Simulation summary

Measurements on ScPb2SbO6 (Fm-3m) find a = 8.105 Å (double perovskite). At the PBEsol level, ScPb2SbO6 (Fm-3m) shows a lattice constant a of 8.091 Å, a density of 8.490 g/cm³, a mean distance to the nearest neighbour of 2.166 Å, a shortest distance from Sb to its first shell of neighbours of 1.982 Å and a longest distance from Sb to its first shell of neighbours of 1.982 Å.
At the GLLB-SC level, Zn₃SSeTe (P3m1) (-1.5% isotropic strain within the (0001) plane) shows a mean electron mass of 0.13 m_e.
According to LDA, PtPd₂CoSi₄ (Pm) has a volume of 14 Å³/atom.
At the r2SCAN level, ScNbO₄ (scandium niobate) (Cmmm) shows a hole mass (harmonic mean over directions) of 2.084 m_e.
Experimentally, unstrained TiO2 (P42/mnm) has a volume of 10.40 Å³/atom (diffraction). According to PBE+U, TiO₂ (titanium dioxide) (Fd3̄m) (+1.5% isotropic strain within the (001) plane) has a volume of 26 Å³/atom.
According to LDA, Hf₂TaTiO₈ (Pmm2) has a density of 9.691 g/cm³, a mean distance to the nearest neighbour of 2.005 Å, a lattice constant a of 3.482 Å, a lattice constant b of 6.992 Å, a lattice constant c of 5.024 Å and a mean distance from the Ta site to its 8 nearest neighbours of 2.117 Å.
According to MACE-MPA-0 (machine-learned potential), Ti₇NiSi₈ (Pm) has a volume of 14 Å³/atom.
According to PET-OMat-S (machine-learned potential), CoNiCu (P3m1) has a volume of 11 Å³/atom.
At the PBEsol level, MnNi (R3̄m) (remark: doubtful) shows a density of states within about 0.2 eV of the Fermi level of 1.647 states/eV per atom and a mean Fermi velocity of 2.793 10⁵ m/s.
According to PBEsol, GeHgSTe (P4/mmm) has a density of 7.581 g/cm³, a mean distance to the nearest neighbour of 2.833 Å, a lattice constant a of 4.006 Å, a lattice constant c of 5.909 Å and a mean distance from the Ge site to its 6 nearest neighbours of 2.873 Å.
According to rev-vdW-DF2, TaSi₃C₄ (P3m1) has an energy of formation of -0.1 eV/atom.
According to PBEsol, a freestanding sheet of ZrSSe (strained +1% along both in-plane axes) has a hole mass (harmonic mean over directions) of 0.196 m_e, an energy relative to the unstrained cell of 1.704 meV/atom and a mean in-plane stress, positive in tension of 0.847 N/m.
According to GFN1-xTB (tight binding), Ga₄PAs₂Sb (Pm) (remark: without LO-TO splitting) has a top optical phonon of 294 cm-1.
At the vdW-DF-cx level, Pd₄Au₃Ag₂In₃ (P3̄m1) (under 12 GPa pressure) shows a density of states within about 0.4 eV of the Fermi level of 0.314 states/eV per atom.
At the r2SCAN level, VWO5 (Pmc21) shows a density of states within about 0.4 eV of the Fermi level of 0.320 states/eV per atom.
According to PET-OMat-S (machine-learned potential), Co₃Cu₃Cd₂N₂ (P4̄m2) (+1.6% isotropic strain within the (001) plane) has a volume of 12 Å³/atom.